Simulation summary

formula	space group	system	experiment	functional	remark	result
AgReO<sub>4</sub>	I-4	-	-	MACE-MPA-0 (machine-learned potential)	-	second-order elastic constant C<sub>44</sub> 6.25 GPa; ν<sub>H</sub> 0.330; polycrystalline longitudinal sound velocity 2.442 km s⁻¹; S-wave velocity of the polycrystalline material 1.231 km s⁻¹; Debye temperature from elastic constants 127.5 K
CdZn3O4	R3m	-	-	PBEsol	-	enthalpy of formation -1.32 eV atom⁻¹
Ta2Sn2S7Se	P3m1	-0.75% uniaxial strain along [11-20]	-	LDA	-	density of electronic states g(E) within roughly 0.4 eV on either side of the Fermi level 0.312 states/eV per atom
cubic perovskite KTaO<sub>3</sub>	-	-	volume = 12.69 Å³/atom (298 K, diffraction)	PET-OMat-S (machine-learned potential)	-	atomic volume 13.1 Å³ per atom
Y<sub>4</sub>RuCu<sub>3</sub>	P4/mmm	-	-	rev-vdW-DF2	-	computed electronic band gap 0.00 eV
Ba4H4At3I	I4mm	-	-	r2SCAN	-	ε<sub>s</sub> 10.0
L12 AgCu<sub>3</sub>	Pm-3m	-	-	HSE06	-	wavenumber of the lowest-lying optical phonon at the Brillouin zone centre (negative if imaginary) 122.6 cm-1
PdAuCuZn	Pmmm	-	-	PBEsol	without LO-TO splitting	maximum zone-center phonon frequency (no LO-TO splitting) 212 cm-1
K2NaGaI4	P2/m	-	-	r2SCAN	-	computed electronic band gap 3.43 eV
CdGa<sub>2</sub>Se<sub>4</sub>	P-42m	-	CdGa2Se4 (I-4): band gap = 2.43 eV	r²SCAN50	-	computed electronic band gap 4.45 eV
In2Ga2Se3Te	Cm	-	-	LDA	-	enthalpy of formation -0.46 eV atom⁻¹
MgHf2C	R-3m	-	-	PET-OMAD-S (machine-learned potential)	-	enthalpy of formation -0.54 eV atom⁻¹
Sc4C2SSe	P-6m2	-	-	PET-OMAD-S (machine-learned potential)	-	wavenumber of the lowest-lying optical phonon at the Brillouin zone centre (negative if imaginary) 109.5 cm-1
HgAlSI	P3m1	-	-	PBEsol	doubtful: it relaxed to a cell whose proportions differ from the given one's by over 8%	orientationally averaged effective hole mass (harmonic average) 0.521 m_0; G<sub>Hill</sub> 10.74 GPa; polycrystalline Young's modulus (Hill) 27.20 GPa; second-order elastic constant C<sub>11</sub> 66.87 GPa; second-order elastic constant C<sub>12</sub> 19.86 GPa
CdZn<sub>4</sub>S<sub>2</sub>Se<sub>3</sub>	R3m	-	-	MACE-MPA-0+D3(BJ) (machine-learned potential)	without LO-TO splitting	maximum zone-center phonon frequency (no LO-TO splitting) 330 cm-1
Li<sub>2</sub>GaBS<sub>4</sub>	I-4	-	-	r2SCAN	-	atomic volume 17.4 Å³ per atom
Na<sub>2</sub>AgI<sub>3</sub>	Immm	-	-	r2SCAN	-	orientationally averaged effective hole mass (harmonic average) 1.272 m_0
Sn3GeO8	P-4m2	at 2.5 GPa	-	r2SCAN	-	ε<sub>s</sub> 13.3
Zr<sub>2</sub>W	C2/m	in the unit cell of Ti<sub>2</sub>W	-	SevenNet-l3i5 (machine-learned potential)	-	wavenumber of the lowest-lying optical phonon at the Brillouin zone centre (negative if imaginary) 101.0 cm-1
Au7Co	Fm-3m	-	-	r2SCAN	not the ground state	wavenumber of the lowest-lying optical phonon at the Brillouin zone centre (negative if imaginary) 37.61 cm-1
TiTaW<sub>6</sub>	Amm2	-	-	EAM (force field)	-	G<sub>Hill</sub> 125.7 GPa; polycrystalline Young's modulus (Hill) 323.4 GPa; ν<sub>H</sub> 0.287; polycrystalline longitudinal sound velocity 4.978 km s⁻¹; S-wave velocity of the polycrystalline material 2.721 km s⁻¹; Debye temperature from elastic constants 356.4 K
V<sub>2</sub>CGe	R3m	-	-	r²SCAN+SOC	-	enthalpy of formation -0.53 eV atom⁻¹
ZnGa2GeN4	Pmm2	-	-	PET-OMat-S (machine-learned potential)	-	atomic volume 11.8 Å³ per atom
Cd<sub>2</sub>ZnSe<sub>2</sub>Te	I-4m2	-	-	r2SCAN	-	highest Γ-point phonon frequency of the simulation cell 192.3 cm-1
Li2TiSe3	Imm2	-	-	PBEsol+DMFT	-	maximum PM-phase persistent d-shell moment 0.034 Bohr magnetons; instantaneous d-shell moment (maximum over sites) 1.476 Bohr magnetons
Mg<sub>2</sub>Cd<sub>2</sub>S<sub>3</sub>Se	R3m	-	-	r2SCAN	-	computed electronic band gap 1.82 eV
MgCdCu	P4/nmm	-	-	rVV10	-	density of electronic states g(E) within roughly 0.2 eV on either side of the Fermi level 0.260 states/eV per atom
Cu<sub>2</sub>In<sub>2</sub>STe<sub>3</sub>	C2	-	-	r2SCAN	-	orientationally averaged effective hole mass (harmonic average) 0.411 m_0; highest Γ-point phonon frequency of the simulation cell 275.7 cm-1
Na<sub>4</sub>HCl<sub>2</sub>Br	P2/m	-	-	PBEsol	-	atomic volume 21.7 Å³ per atom
Ti<sub>5</sub>Ir<sub>3</sub>	P4/mmm	-	-	MACE-MPA-0 (machine-learned potential)	-	bulk modulus 214 GPa
BaPb<sub>2</sub>F<sub>6</sub>	Immm	at 5 GPa	-	PET-OMat-S (machine-learned potential)	-	atomic volume 17.6 Å³ per atom
TaNi	Cmcm	-	-	TM	-	density of electronic states g(E) within roughly 0.2 eV on either side of the Fermi level 0.846 states/eV per atom; mean carrier speed at the Fermi energy 2.556 10⁵ m/s